{"compound": "hexagonal ZrGa2", "space_group": "P6/mmm, no. 191", "method": "HSE06", "atomic volume [A^3/atom]": 17.7, "expt.": "ZrGa2 (Cmmm): volume 17.69 Å³/atom (diffraction)"}
{"compound": "tetragonal LaYAgAl", "space_group": "P4mm, no. 99", "method": "PET-MAD-S 1.6 (machine-learned potential)", "atomic volume [A^3/atom]": 25.5}
{"compound": "orthorhombic WSnO4", "system": "(001) plane strained biaxially by +1.5%", "method": "PBEsol", "atomic volume [A^3/atom]": 13.8, "expt.": "unstrained WSnO4 (Pnna): volume 13.65 Å³/atom (diffraction)"}
{"compound": "orthorhombic GaAl3", "space_group": "Cmmm, no. 65", "method": "PBEsol", "atomic volume [A^3/atom]": 16.4}
{"compound": "monoclinic CoCu2Ni", "space_group": "C2/m, no. 12", "method": "r²SCAN", "atomic volume [A^3/atom]": 11.1}
{"compound": "B6C", "space_group": "R-3m", "method": "HISS", "atomic volume [A^3/atom]": 7.6, "expt.": "B6C (Cmcm): volume 8.21 Å³/atom (diffraction)"}
{"compound": "tetragonal Nb2S", "space_group": "P4/nmm, no. 129", "method": "GFN1-xTB (tight binding)", "atomic volume [A^3/atom]": 16.9}
{"compound": "WSSe", "space_group": "Cm", "method": "HSE06+D3(BJ)", "atomic volume [A^3/atom]": 17.9}
{"compound": "tetragonal Pd2AuAl", "space_group": "P4/mmm, no. 123", "method": "SG4", "atomic volume [A^3/atom]": 14.8}
{"compound": "monoclinic Ta3NbAl4", "space_group": "Pm, no. 6", "method": "HSE12+SOC", "atomic volume [A^3/atom]": 16.6}
{"compound": "tetragonal CsKHgSe2", "space_group": "I-4m2, no. 119", "method": "PBEsol+D3(BJ)", "atomic volume [A^3/atom]": 30.3}
{"compound": "trigonal Be2CdZn3Te6", "space_group": "P3m1, no. 156", "method": "optPBE-vdW", "atomic volume [A^3/atom]": 28.6}
{"compound": "hexagonal dinickel germanide (Ni2Ge)", "space_group": "P6_3/mmc, no. 194", "system": "(0001) plane strained biaxially by +1%", "method": "LDA", "atomic volume [A^3/atom]": 11.3}
{"compound": "rhombohedral Hf2ZnAl3", "space_group": "R-3m, no. 166", "method": "PBEsol", "atomic volume [A^3/atom]": 16.6}
{"compound": "Li5CuO4", "space_group": "C2/m", "method": "PBEsol+U", "atomic volume [A^3/atom]": 9.6}
{"compound": "CaF2-type nickel disilicide", "system": "(110) plane strained biaxially by -1.5%", "method": "HSE06", "atomic volume [A^3/atom]": 12.8, "expt.": "unstrained NiSi2 (Fm-3m): volume 13.17 Å³/atom (diffraction)"}